Computed values

Task: estimate the DFT (PBEsol) result for FeIr2Cd3 [P4/mmm] (remark: not the ground state).
Answer: volume per atom 16 Å³/atom

Q: What does r2SCAN meta-GGA give for AuGaS2 [R-3m]?
A: The volume per atom is 20 Å³/atom.

Q: What does PET-OMAD-S (machine-learned potential) give for ZrRu6P4 [P-6m2]?
A: The volume per atom is 13 Å³/atom.

Experimentally, PtIn2 (Fm-3m) has a volume of 21.37 Å³/atom (diffraction).
Task: estimate the SCAN result for PtIn2 [Fm-3m].
Answer: volume per atom 21 Å³/atom